Calculated properties

W2MoO9 [Cmmm]
functional: rSCAN
remark: doubtful
average electron effective mass: 0.26 m0

zinc-blende GaN [F-43m]
functional: PBE+D3(BJ)
cell volume per atom: 11.9 Å3/atom
experimental value: GaN (P63mc): volume 11.52 Å³/atom (diffraction)